Computed values

[r2SCAN+rVV10] Mo2PtS6 (space group C2/m, #12): bulk modulus = 53 GPa
[DFT-PBEsol] Sr2YNbO6 (space group C2/m): ΔH_f = -3.22 eV/atom
[DFT (LDA)] NaAgCdPbO4 (space group I-4): ΔH_f = -1.03 eV/atom
[DFT (LDA)] SrZn2GaSi (space group I4mm, #107) (remark: without LO-TO splitting): highest-frequency Γ mode without LO–TO splitting = 344 cm-1
[hybrid DFT (HSE06)] lithium rubidium sulfate (RbLiSO4) (space group F-43m, #216): calculated minimum direct energy gap = 6.758 eV
[MS-B86bl] Hf3N (space group P6322): electronic DOS in a window of about ±0.2 eV centered on the Fermi energy = 0.384 states/eV per atom
[DFT (r2SCAN)] HfTiMnAu (space group P4mm): lowest Γ-point phonon frequency excluding acoustic modes (imaginary reported as negative) = 79.90 cm-1
[DFT (r2SCAN)] Ti4BN3 (space group Pm-3m, #221): electronic DOS in a window of about ±0.2 eV centered on the Fermi energy = 0.343 states/eV per atom, Hill shear modulus = 186.2 GPa, Young's modulus (Voigt–Reuss–Hill average) = 452.4 GPa, elastic stiffness c11 = 528.2 GPa, elastic stiffness c12 = 132.6 GPa, elastic stiffness c44 = 178.8 GPa
[PET-OMAD-S (machine-learned potential)] Al7As2Sb5 (space group R3m, #160): ΔH_f = -0.18 eV/atom
[DFT (r2SCAN)] RbKS (space group P4/nmm, #129): directionally averaged hole effective mass (harmonic mean) = 1.928 m_0
[PET-OMAD-S (machine-learned potential)] ZrCdZn2 (space group F-43m, #216) (remark: without LO-TO splitting): highest-frequency Γ mode without LO–TO splitting = 194 cm-1
[DFT (r2SCAN)] layered lithium niobite, -3% uniaxial strain along [11-20] (remark: without LO-TO splitting): highest-frequency Γ mode without LO–TO splitting = 730 cm-1
[DFT (r2SCAN)] InAl3Ga2N6 (space group Cm), -1.5% biaxial strain in the (001) plane: lowest Γ-point phonon frequency excluding acoustic modes (imaginary reported as negative) = 143.0 cm-1, mean clamped-ion dielectric constant = 4.963, zero-frequency electronic refractive index (directional average) = 2.228
[rVV10] Ta2O5 (space group Cmmm): calculated electronic band gap = 2.31 eV; vs observed: Ta2O5 (phase not stated): band gap 4.0 eV (approximate)
[DFT (r2SCAN)] hafnium germanate (HfGeO4) (space group Cmmm, #65), +2% biaxial strain in the (001) plane (remark: without LO-TO splitting): highest-frequency Γ mode without LO–TO splitting = 788 cm-1
[hybrid DFT (HSE06)] Sr2In2O2Te3 (space group C2/m, #12): Debye temperature derived from elastic moduli = 205.5 K
[r2SCAN+rVV10] 2H-molybdenum ditelluride (space group P63/mmc, #194): lowest Γ-point phonon frequency excluding acoustic modes (imaginary reported as negative) = 23.61 cm-1, directionally averaged lattice thermal conductivity κ_L at 300 K = 18.27 W m⁻¹ K⁻¹, lattice thermal conductivity κ_⊥ (normal to c) at 300 K = 26.19 W m⁻¹ K⁻¹, c-axis component of the lattice thermal conductivity tensor at 300 K = 2.432 W m⁻¹ K⁻¹, directionally averaged lattice thermal conductivity at 300 K without isotope scattering = 19.55 W m⁻¹ K⁻¹; vs observed: thermal conductivity 2.5 W/(m K) (single crystal, along c, 300 K, TDTR), thermal conductivity 19 W/(m K) (single crystal, in the basal plane, 300 K, beam-offset TDTR)
[SevenNet-l3i5 (machine-learned potential)] FeLa2TiO6 (space group P21/c, #14) (remark: without LO-TO splitting): highest-frequency Γ mode without LO–TO splitting = 639 cm-1
[DFT-PBEsol] LaCuO3 (space group Ama2): aggregate shear-wave velocity V_S = 2.981 km s⁻¹, Debye temperature derived from elastic moduli = 415.6 K
[hybrid DFT (HSE06)] barium cuprate (BaCuO2) (space group Cmcm, #63) (remark: doubtful: a missing or small moment may come from starting with too little spin, or none): calculated electronic band gap = 0.00 eV
[PET-OMAD-S (machine-learned potential)] Nb4Mo (space group I4/m, #87): ΔH_f = -0.06 eV/atom
[PBEsol+U] Cd3Nd (space group Fm-3m) (remark: not the ground state; doubtful: the run may have ended in a false, metastable or unconverged electronic or spin state): net magnetic moment μ = 1.00 μB/atom
[evGW0@r2SCAN] CdSnGeZnS4 (space group Pm) (remark: doubtful: differences from other cells or methods may come from unequal k-meshes, smearings or other settings): calculated minimum direct energy gap = 1.846 eV
[DFT-PBEsol] ordered MgSb1.5As0.5 (space group C2, #5): directionally averaged hole effective mass (harmonic mean) = 0.172 m_0, Hill shear modulus = 13.64 GPa, Young's modulus (Voigt–Reuss–Hill average) = 35.90 GPa, maximum phonon frequency at Γ (simulation cell) = 276.1 cm-1, enthalpy of mixing ΔH_mix from the I4122 end members MgAs2 and MgSb2 = 4.008 meV per atom, VRH Poisson's ratio = 0.316